Computed values

NiCa₄O₅ (Pmmn, #59); r²SCAN+U; mass per unit volume 3.91 g cm⁻³; ΔE vs. competing phases 43 meV per atom
TiCr₂O₆ (P4₂/mnm, #136); r²SCAN+U; bulk modulus B_0 237 GPa
VPd2 (Pnma), (210) surface; r2SCAN meta-GGA; surface energy γ 1.7 J m⁻²
AlHfVO6 (P212121); r2SCAN meta-GGA; mean atomic volume 10 Å^3/atom
Mn₁₁V₃Nb₄ (P-3m1, #164); GGA-PBEsol (remark: the magnetic order is undecided); maximum local magnetic moment 0.34 μ_B; magnetization 0.09 T; absolute DOS spin polarization at E_F 3 %; energy by which FM order is favored over the best competing order 1 meV per magnetic atom
Co2RuSb4 (C2/m); r²SCAN+rVV10; mass per unit volume 8.79 g cm⁻³; ΔE vs. competing phases 140 meV per atom; E_coh per atom 4.02 eV atom⁻¹; density of states at the Fermi level 0.54 per eV per atom
Sc₂Be₂CO₃ (P2₁, #4); r2SCAN meta-GGA; mean atomic volume 10 Å^3/atom
Ga₃BiO₆ (Pbcm, #57); r2SCAN meta-GGA; mean atomic volume 11 Å^3/atom
Ti6Fe7Zn5 (R-3m), no spin; r2SCAN meta-GGA; mean atomic volume 13 Å^3/atom
Cs3NaRu2O8 (P-3m1); r2SCAN meta-GGA; net magnetic moment μ 0.0 μ_B/atom
Bi₂AgTe₄ (R-3m, #166); r2SCAN meta-GGA; E_f -0.2 eV atom⁻¹
VRuAlO₅ (P2/c, #13); r²SCAN+U; mean atomic volume 10 Å^3/atom
Ba2As (I4/mmm); r²SCAN+rVV10; elastic shear modulus 18 GPa; E 45 GPa
TiNiB₆N₆F₆ (P312, #149); r²SCAN+rVV10 (remark: the magnetic order is undecided); maximum local magnetic moment 1.72 μ_B; magnetization 0.11 T; energy by which FM order is favored over the best competing order 0.0 meV per magnetic atom
AlCrV (P-3m1, #164); r2SCAN meta-GGA; mean atomic volume 14 Å^3/atom
VNbSrKO₆ (Fddd, #70); r2SCAN meta-GGA; maximum local magnetic moment 0.73 μ_B; magnetization 0.00 T; energy by which FM order is favored over the best competing order -6 meV per magnetic atom
GaZnSi₂P₄ (C2, #5); r²SCAN+rVV10; E_f -0.3 eV atom⁻¹
CuGdO₂ (R-3m, #166); r2SCAN meta-GGA; bulk modulus B_0 123 GPa
Heusler AlMnRh₂; r2SCAN meta-GGA; mass per unit volume 8.79 g cm⁻³; E_coh per atom 5.26 eV atom⁻¹; density of states at the Fermi level 0.465 per eV per atom
Zn₃TeO₆ (Pna2₁, #33); r2SCAN meta-GGA; mean atomic volume 11 Å^3/atom; vs measured: Zn3TeO6 (C2/c): volume = 11.32 Å³/atom (293 K, diffraction)
NiTlO₃ (Pnma, #62), (021) face; r2SCAN meta-GGA; work function φ 6.0 eV
AlAg₃Ge₂ (Pmma, #51); r2SCAN meta-GGA; net magnetic moment μ 0.0 μ_B/atom
PdBe₂Br₆ (P2₁/c, #14); optB86b-vdW; E_f -0.8 eV atom⁻¹
NbO-type MoN; r2SCAN meta-GGA; elastic shear modulus 207.1 GPa; E 515 GPa; vs measured: MoN (P63mc): shear modulus = 190 GPa (ultrasonic sound velocities)
Al₄Mn₃WSi₄ (P4/mmm, #123); PBEsol+DMFT at 600 K with a fixed double counting, paramagnetic; band gap of the paramagnetic state from DMFT 0.0 eV; ratio of the DMFT effective mass to the band mass 2.59; DMFT Sommerfeld coefficient per mole of formula units 31.2 mJ/(mol K²); largest instantaneous local magnetic moment along one axis from DMFT 2.29 μ_B; long-time μ_loc (DMFT) 1.33 μ_B
AlFe₃N₄ (P-43m, #215); r2SCAN meta-GGA; elastic shear modulus 76 GPa; E 199 GPa
Ag₃V₄Ba₃ (C2/m, #12), spin polarization neglected; r2SCAN meta-GGA; mean atomic volume 27 Å^3/atom
Pt₃Co₂Fe₁₁ (Pm-3m, #221); r2SCAN meta-GGA; elastic shear modulus 82 GPa; E 216 GPa
Al₂Ni₂O₅ (Pmma, #51); r²SCAN+U; maximum local magnetic moment 1.67 μ_B; magnetization 0.00 T; energy by which FM order is favored over the best competing order -84 meV per magnetic atom
FeMnTe₂ (Pmma, #51); r²SCAN+rVV10; E_f -0.2 eV atom⁻¹
monoclinic Ga₂O₃; GW (G₀W₀@HSE06); calculated electronic band gap 5.4 eV; vs measured: band gap = 4.6 eV (β)
NaBiAlOsO6 (R3); HSE06 hybrid DFT; mean atomic volume 11 Å^3/atom